First-principles data

When B2 TiAu [Pm-3m, #221] is calculated with PBE, the volume is 17.5 Å³/atom. In the lab, it shows a volume of 17.23 Å³/atom (diffraction).
We ran MACE-MPA-0 (machine-learned potential) on ScTaO2 [Pnnm, #58] (+1% equibiaxial strain in (100)) (remark: doubtful: it relaxed to a cell whose proportions differ from the given one's by over 8%) and found that its volume is 11.6 Å³/atom.
We ran PET-OMAD-S (machine-learned potential) on rock-salt ZnS and found that its volume is 15.8 Å³/atom. In experiments on ZnS (4-layer polytype, P63mc), the volume is 19.81 Å³/atom (diffraction).
We ran PET-MAD-S 1.6+D3(BJ) (machine-learned potential) on LiCl [P63mc] and found that its volume is 20.0 Å³/atom. When LiCl (Fm-3m) is measured, the volume is 17.00 Å³/atom (diffraction).
We ran revPBE on Mg2MoN2F [P-6m2, #187] and found that its volume is 11.9 Å³/atom.
We ran SevenNet-l3i5 (machine-learned potential) on GeZnSi2O6 [R3, #146] (remark: doubtful: it relaxed to a cell whose proportions differ from the given one's by over 8%) and found that its volume is 14.6 Å³/atom.
We ran PET-OMAD-S (machine-learned potential) on MgCd2ZnO4 [Cm, #8] (P = 20 GPa) and found that its volume is 10.1 Å³/atom.
When LaHfNO2 [Pmma, #51] is calculated with MACE-MPA-0 (machine-learned potential), the volume is 14.1 Å³/atom.
We ran CHGNet 0.3.0+D3(BJ) (machine-learned potential) on In3AlN4 [R3m, #160] (+0.8% equibiaxial strain in (0001)) and found that its volume is 14.4 Å³/atom.
We ran SCAN on LiNiAl2 [Fm-3m] and found that its volume is 12.3 Å³/atom.
We ran MACE-MPA-0 (machine-learned potential) on Al2Si2O7 [C2/c, #15] and found that its volume is 10.9 Å³/atom.
When LiNbO3 [P4/mbm, #127] is calculated with SevenNet-l3i5 (machine-learned potential), the volume is 11.9 Å³/atom. In the lab, LiNbO3 (R3c) shows a volume of 10.62 Å³/atom (293 K, diffraction).
We ran PBEsol on PbRuP2 [R3m] (at 4 GPa) and found that its volume is 21.1 Å³/atom.
When GeSb2S4 [R3m, #160] is calculated with vdW-DF-C09, the volume is 22.9 Å³/atom.
We ran PBE on In2AgSn [P-3m1, #164] and found that its volume is 24.9 Å³/atom.
We ran PET-MAD-S 1.6 (machine-learned potential) on WRe [R-3m, #166] (P = 16 GPa) and found that its volume is 14.6 Å³/atom.
We ran LDA on HfTi3O8 [C222, #21] (uniaxially strained by +2.4% along [010]) and found that its volume is 11.8 Å³/atom.
We ran PET-MAD-S 1.6 (machine-learned potential) on Li3SbAs2Cl2 [Fmm2, #42] (P = 3 GPa) (remark: doubtful: it relaxed to a cell whose proportions differ from the given one's by over 8%) and found that its volume is 18.8 Å³/atom.
When TiPt4Te6Se4 [P3m1, #156] is calculated with vdW-DF-cx, the volume is 23.6 Å³/atom.
We ran LAK on NaCl-type RbBr (P = 2 GPa) and found that its volume is 37.1 Å³/atom. Experiment gives RbBr (Fm-3m) at ambient pressure a volume of 40.65 Å³/atom (diffraction).
When SnSi3C2Ge2 [P3m1, #156] (-2% equibiaxial strain in (0001)) is calculated with GFN1-xTB (tight binding), the volume is 17.0 Å³/atom.
We ran SevenNet-l3i5 (machine-learned potential) on Sr2FeBiO6 [P4/mmm, #123] and found that its volume is 14.1 Å³/atom.
We ran MACE-MPA-0 (machine-learned potential) on θ-Ni2Si (P = 10 GPa) and found that its volume is 10.5 Å³/atom. Experimentally, Ni2Si (P63/mmc) at ambient pressure has a volume of 10.51 Å³/atom (diffraction).
We ran AM05 on YB6 [Pm-3m] and found that its volume is 9.7 Å³/atom.
When Cd2HgS3 [I-4m2, #119] is calculated with Stillinger-Weber (force field), the volume is 24.9 Å³/atom.
When GaSc6AlN8 [Pmm2, #25] is calculated with MACE-MPA-0 (machine-learned potential), the volume is 10.9 Å³/atom.
We ran PBEsol on GaAlPAs [R3m, #160] (+0.5% equibiaxial strain in (11-20)) and found that its volume is 21.7 Å³/atom.
We ran MEAM (force field) on MnFeNi2 [C2/m, #12] (uniaxially strained by +2% along [100]) (remark: not the ground state) and found that its volume is 11.7 Å³/atom.
When TaNbMo2P4 [Amm2, #38] (+3% equibiaxial strain in (001)) is calculated with MACE-MPA-0 (machine-learned potential), the volume is 15.4 Å³/atom.
When CdZnSe2 [R3m, #160] (-1% equibiaxial strain in (0001)) is calculated with PET-OMAD-S+D3(BJ) (machine-learned potential), the volume is 24.1 Å³/atom.
When BaCaHfTiO6 [I-4, #82] (P = 10 GPa) is calculated with PET-OMAD-S+D3(BJ) (machine-learned potential), the volume is 11.8 Å³/atom.
When Au2Zn [Fd-3m, #227] is calculated with PBEsol, the volume is 18.6 Å³/atom.